Computed values

PET-OMat-S (machine-learned potential) gives L21 Ni₂MgSn a mean atomic volume of 14.6 Å^3/atom. Experiment gives it a volume of 14.17 Å³/atom (diffraction).
SevenNet-0 (machine-learned potential) gives CuZnO₂ (No. 115) (at 4 GPa) a mean atomic volume of 11.8 Å^3/atom.
PBE predicts that Na₂H₂SbBr (No. 6) has a mean atomic volume of 22.6 Å^3/atom.
SevenNet-0 (machine-learned potential) gives HfZr₃O₈ (No. 121) (-3.6% biaxial strain in the (001) plane) a mean atomic volume of 11.0 Å^3/atom.
MACE-MPA-0 (machine-learned potential) predicts that CSi₇ (No. 38) has a mean atomic volume of 17.7 Å^3/atom.
SevenNet-l3i5 (machine-learned potential) predicts that beta-lithium aluminide (-1.5% biaxial strain in the (001) plane) has a mean atomic volume of 15.8 Å^3/atom.
r2SCAN predicts that L12 PdPt₃ has a mean atomic volume of 15.2 Å^3/atom.
GFN1-xTB (tight binding) gives Ti₈CN₃ (No. 10) (remark: doubtful: it relaxed to a cell whose proportions differ from the given one's by over 8%) a mean atomic volume of 12.3 Å^3/atom.
PET-OMat-S (machine-learned potential) gives spinel CdY₂Se₄ a mean atomic volume of 29.4 Å^3/atom.
PBE predicts that tetragonal zirconium trialuminide has a mean atomic volume of 17.5 Å^3/atom. In experiments on it, the volume is 17.34 Å³/atom (diffraction).
SevenNet-l3i5+D3(BJ) (machine-learned potential) predicts that 2H-tungsten diselenide (No. 194) (+1% biaxial strain in the (0001) plane) has a mean atomic volume of 20.3 Å^3/atom. When unstrained WSe2 (P63/mmc) is measured, the volume is 20.26 Å³/atom (diffraction).
EAM (force field) gives Zr₃Ag (No. 221) (-1% biaxial strain in the (001) plane) a mean atomic volume of 21.8 Å^3/atom. In experiments on unstrained Zr3Ag (P4/mmm), the volume is 20.78 Å³/atom (diffraction).
PBE+D3(BJ) gives HfSSe (No. 156) a mean atomic volume of 22.9 Å^3/atom.
PBE predicts that CdZnSSe (No. 156) has a mean atomic volume of 24.7 Å^3/atom.
PBE+U predicts that GdCo₃Ge₂ (No. 189) has a mean atomic volume of 15.0 Å^3/atom.
RPBE predicts that Ti₄C₃N (No. 221) has a mean atomic volume of 10.2 Å^3/atom.
RPBE+D3 gives aluminium phosphide (AlP) (No. 166) a mean atomic volume of 21.2 Å^3/atom.
PBE+D3(BJ) gives NbMoS₂Se₂ (No. 187) (+3% biaxial strain in the (0001) plane) a mean atomic volume of 20.0 Å^3/atom.
PBEsol predicts that Ag₇In₅ (No. 44) (+1.6% uniaxial strain along [100]) has a mean atomic volume of 19.2 Å^3/atom.
PBEsol gives TaWAl6 (P-6m2) a mean atomic volume of 15.4 Å^3/atom.
PET-OMAD-S (machine-learned potential) gives Hg₄CdSeTe₄ (No. 160) a mean atomic volume of 33.4 Å^3/atom.
PBEsol gives NiFe (R-3m) a mean atomic volume of 10.9 Å^3/atom. When NiFe (P4/mmm) is measured, the volume is 11.49 Å³/atom (diffraction).
PBE predicts that alpha-sodium metaaluminate has a mean atomic volume of 9.8 Å^3/atom.
PET-MAD-S 1.6 (machine-learned potential) gives Ge₅Si (No. 156) (-1% biaxial strain in the (0001) plane) a mean atomic volume of 22.1 Å^3/atom.